First-principles data

| formula | space group | case | method | remark | result | experiment |
|---|---|---|---|---|---|---|
| Al2In2PN3 | P3m1 | - | HSE06 | - | electronic density of states near the Fermi level (within about 0.2 eV) 0.037 states/eV per atom | - |
| HfCdAs2 | R-3m | on the lattice of MgHfAs2 | PBEsol | - | electronic density of states near the Fermi level (within about 0.2 eV) 0.271 states/eV per atom; average electron speed at the Fermi level 5.704 10⁵ m/s | - |
| NiAs-type SnIr | - | at 1.5 GPa | GAM | - | electronic density of states near the Fermi level (within about 0.2 eV) 0.396 states/eV per atom; average electron speed at the Fermi level 7.692 10⁵ m/s | - |
| Ir2LaB2N | I4/mmm | +1.6% uniaxial strain along [001] | r²SCAN | - | electronic density of states near the Fermi level (within about 0.2 eV) 0.183 states/eV per atom; strain energy per atom 2.369 meV per atom; σ (uniaxial, tension positive) 3.951 GPa | - |
| La3ZnAl3Si2 | P-62m | - | mTASK | - | electronic density of states near the Fermi level (within about 0.2 eV) 0.297 states/eV per atom | - |
| PbSnIn2 | I-4m2 | -2% uniaxial strain along [010] | r2SCAN+rVV10 | - | electronic density of states near the Fermi level (within about 0.2 eV) 0.505 states/eV per atom; strain energy per atom 0.880 meV per atom; σ (uniaxial, tension positive) -0.459 GPa | - |
| HfMoS3Te | P3m1 | - | LDA | - | electronic density of states near the Fermi level (within about 0.2 eV) 0.656 states/eV per atom | - |
| Zr3ZnN | Pm-3m | - | WC | - | electronic density of states near the Fermi level (within about 0.2 eV) 0.536 states/eV per atom | - |
| Pt8Ta | I4/mmm | - | HSE12 | - | electronic density of states near the Fermi level (within about 0.2 eV) 0.571 states/eV per atom | - |
| Ni8MoCr | P4/m | - | r²SCAN | - | electronic density of states near the Fermi level (within about 0.2 eV) 1.099 states/eV per atom | - |
| PtTe | P4_2/mmc | - | mTASK | - | electronic density of states near the Fermi level (within about 0.2 eV) 0.066 states/eV per atom | - |
| B2 PdLi | - | +3% biaxial strain in the (111) plane | PBEsol | - | electronic density of states near the Fermi level (within about 0.2 eV) 0.352 states/eV per atom; average electron speed at the Fermi level 7.537 10⁵ m/s; strain energy per atom 11.04 meV per atom; mean biaxial stress (tension positive) 4.603 GPa | - |
| CuBa2O4 | I4/mmm | on the lattice of Ba2AgO4 | LDA | - | electronic density of states near the Fermi level (within about 0.2 eV) 0.745 states/eV per atom | - |
| Ti2CN | Pnnm | on the lattice of Zr2CN | WC | - | electronic density of states near the Fermi level (within about 0.2 eV) 0.434 states/eV per atom | - |
| MgAgInSn | P3m1 | - | SOGGA | - | electronic density of states near the Fermi level (within about 0.2 eV) 0.289 states/eV per atom; average electron speed at the Fermi level 9.529 10⁵ m/s | - |
| AlB2-type chromium diboride | - | +2.25% biaxial strain in the (11-20) plane, other dimensions held | r²SCAN | - | electronic density of states near the Fermi level (within about 0.2 eV) 0.372 states/eV per atom; average electron speed at the Fermi level 3.520 10⁵ m/s; near-E_F spin polarization 61.21 %; highest spin moment of any atom 2.197 μB; strain energy per atom 13.78 meV per atom; mean biaxial stress (tension positive) 12.08 GPa | unstrained CrB2 (hexagonal C32 (AlB2-type), P6/mmm): ordered moment 0.5 μB (single crystal, for Cr, neutron scattering) |
| RhV6Si | Pm-3 | - | HSE06 | - | electronic density of states near the Fermi level (within about 0.2 eV) 0.740 states/eV per atom; modulus of rigidity (Hill average) 100.6 GPa; Young's modulus (Voigt–Reuss–Hill average) 263.5 GPa; c11 409.6 GPa; c12 142.1 GPa; c44 82.99 GPa | - |
| Mo2VNb | P4/mmm | - | r²SCAN | - | electronic density of states near the Fermi level (within about 0.2 eV) 0.662 states/eV per atom; average electron speed at the Fermi level 6.589 10⁵ m/s; modulus of rigidity (Hill average) 71.56 GPa; Young's modulus (Voigt–Reuss–Hill average) 194.4 GPa; c11 324.2 GPa; c12 213.3 GPa | - |
| VBa2O4 | I4/mmm | +3% biaxial strain in the (100) plane | PBEsol+SOC | - | electronic density of states near the Fermi level (within about 0.2 eV) 0.552 states/eV per atom; highest spin moment of any atom 0.726 μB; max. abs. orbital moment on a single atom 0.044 μB | - |
| InLaSi2 | P-3m1 | - | PBEsol | - | electronic density of states near the Fermi level (within about 0.2 eV) 0.290 states/eV per atom; modulus of rigidity (Hill average) 34.38 GPa; Young's modulus (Voigt–Reuss–Hill average) 89.04 GPa; c11 123.6 GPa; c12 51.48 GPa; c13 50.24 GPa | - |
| Sc2AsN | P4/mmm | - | PBEsol | - | electronic density of states near the Fermi level (within about 0.2 eV) 0.080 states/eV per atom; modulus of rigidity (Hill average) 86.86 GPa; Young's modulus (Voigt–Reuss–Hill average) 210.8 GPa; c11 234.2 GPa; c12 81.44 GPa; c13 51.09 GPa | - |
| WVTaSi6 | Fmm2 | - | HSE06 | - | electronic density of states near the Fermi level (within about 0.2 eV) 0.242 states/eV per atom | - |
| RhRuLa | Imma | - | r²SCAN | - | electronic density of states near the Fermi level (within about 0.2 eV) 0.710 states/eV per atom | - |
| MoVSe2Te2 | P-6m2 | - | rev-vdW-DF2 | - | electronic density of states near the Fermi level (within about 0.2 eV) 0.384 states/eV per atom; near-E_F spin polarization -4.27 %; highest spin moment of any atom 0.782 μB | - |
| NiCuYGe2 | I-4m2 | - | HSE03 | - | electronic density of states near the Fermi level (within about 0.2 eV) 0.303 states/eV per atom | - |
| ordered Sn0.875Ge0.125 | Cm | at 2 GPa | PBEsol | - | electronic density of states near the Fermi level (within about 0.2 eV) 0.082 states/eV per atom | - |
| ZrRuAg2 | P4/mmm | - | r2SCAN+SOC | - | electronic density of states near the Fermi level (within about 0.2 eV) 0.141 states/eV per atom | - |
| Mo2V3 | R-3m | at 3 GPa | PBEsol | - | electronic density of states near the Fermi level (within about 0.2 eV) 0.840 states/eV per atom | - |
| ordered Al0.5Ga0.5 | P-6m2 | - | r2SCAN+SOC | - | electronic density of states near the Fermi level (within about 0.2 eV) 0.388 states/eV per atom | - |
| Sc2SiTe | R3m | on the lattice of Sc2GeTe | HISS | - | electronic density of states near the Fermi level (within about 0.2 eV) 0.094 states/eV per atom | - |
| T′-lanthanum cuprate | - | +2% biaxial strain in the (001) plane | HSE06 | - | electronic density of states near the Fermi level (within about 0.2 eV) 0.089 states/eV per atom | - |
| AuAs | Cmcm | on the lattice of AuSb | WC | doubtful: it relaxed to a cell whose proportions differ from the given one's by over 8% | electronic density of states near the Fermi level (within about 0.2 eV) 0.595 states/eV per atom; average electron speed at the Fermi level 5.607 10⁵ m/s | - |